Calculations on ordered Rb0.5Na0.5F (P4/mmm, tetragonal) with PET-MAD-S 1.6 (machine-learned potential) yield an atomic volume of 18.6 Å³/atom.

As measured, ZrPtSi (Pnma) has a volume of 16.17 Å³/atom (295 K, diffraction). Calculations on ZrPtSi (Pnma, orthorhombic) with DFT (PBE) yield an atomic volume of 16.5 Å³/atom.

Calculations on MoFeP (Pnma, orthorhombic) with MACE-MPA-0 (machine-learned potential) yield an atomic volume of 12.0 Å³/atom.

Experimentally, Li3SbO4 (P2/c) has a volume of 9.49 Å³/atom (293 K, diffraction). With MACE-MPA-0 (machine-learned potential), we obtain for lithium orthoantimonate (I4/mmm, tetragonal) an atomic volume of 9.6 Å³/atom.

Calculations on ordered Ta0.5Nb0.5C (P4/mmm, tetragonal) with DFT (PBEsol) yield an atomic volume of 11.0 Å³/atom.

When PdS2 (Pbca) is measured, the volume is 18.99 Å³/atom (diffraction). Calculations on palladium disulfide (Pbca, orthorhombic) with DFT (LDA) yield an atomic volume of 17.6 Å³/atom.

Calculations on NaTiWO4 (P3m1, trigonal) with r2SCAN+D3(BJ) yield an atomic volume of 10.7 Å³/atom.

With AM05, we obtain for Al3Ga3As4Sb2 (Cm, monoclinic) an atomic volume of 25.1 Å³/atom.